At the SevenNet-0 (machine-learned potential) level, cubic WV6Si (No. 200) shows a lowest optical phonon at the zone centre (negative if imaginary) of 90.08 cm⁻¹.
At the r²SCAN level, tetragonal TiAgLaO4 (No. 129) shows a hole mass (harmonic mean over directions) of 1.427 m_e.
At the HSE level, monoclinic Cu4AgIr3 (No. 8) shows a computed band gap of 0.0 eV.
According to rVV10, C7H7N5O2S (P-1) has a computed smallest direct gap of 3.508 eV.
At the r²SCAN level, orthorhombic AlAg2 (No. 65) (+0.5% [010] uniaxial strain) shows a volume of 16 Å³ per atom.
According to r²SCAN, rhombohedral Ga2B3NAs4 (No. 160) has a density of 5.144 g/cm³, a mean distance to the nearest neighbour of 2.032 Å, a lattice constant a of 3.531 Å, a lattice constant c of 43.54 Å and a mean distance from the As site to its first shell of neighbours of 2.197 Å.
According to GGA-PBEsol, orthorhombic Ru2W3Ta3 (No. 71) has an elastic Debye temperature of 308.2 K.
According to LAK, cubic nickelic oxide (No. 206) has a magnetic moment of 0.4 μB per atom.
At the LDA level, monoclinic MnFeO3 (No. 11) (under an applied pressure of 4 GPa) shows a density of states within about 0.2 eV of the Fermi level of 0.452 states/eV per atom, a spin polarisation near the Fermi level of -78.00 % and a largest spin moment on one atom of 3.635 μB.
According to optB88-vdW, orthorhombic discandium trisulfide (No. 70) (+1.6% [001] uniaxial strain) has a computed band gap of 1.0 eV. Measurements on unstrained Sc2S3 (Fddd) find a band gap of 2.53 eV (powder, diffuse reflection spectroscopy).
According to r²SCAN+rVV10, Mo2S2SeTe (P3m1) has an electron effective mass of 0.67 electron masses.
According to GGA-PBEsol, CsHgN3O6 (R3) has a volume of 15 Å³ per atom.
At the r²SCAN level, tetragonal Fe5CrSi2 (No. 139) (with the lattice vectors of CrFe5Al2) (remark: doubtful: the cell isn't fully relaxed) shows a density of states within about 0.2 eV of the Fermi level of 0.622 states/eV per atom, a spin polarisation near the Fermi level of 14.36 % and a largest spin moment on one atom of 2.969 μB.
According to LDA, monoclinic Sn2HfTe6 (No. 12) (-1.5% [001] uniaxial strain, lateral dimensions fixed) (remark: doubtful) has a density of states within about 0.2 eV of the Fermi level of 0.530 states/eV per atom.
According to r²SCAN, orthorhombic Ga2IrO6 (No. 58) (-2% [100] uniaxial strain) has a lattice constant a of 4.411 Å, a lattice constant b of 5.177 Å, a lattice constant c of 8.408 Å, a density of 7.398 g/cm³, a mean distance to the nearest neighbour of 1.933 Å and a shortest distance from Ir to its first shell of neighbours of 1.924 Å.
At the r²SCAN level, BaZrN2 (P4/nmm) (+3% uniaxial strain along [001]) shows a hole mass (harmonic mean over directions) of 0.543 m_e, an energy relative to the unstrained cell of 4.367 meV/atom and a uniaxial stress, positive in tension of 2.569 GPa.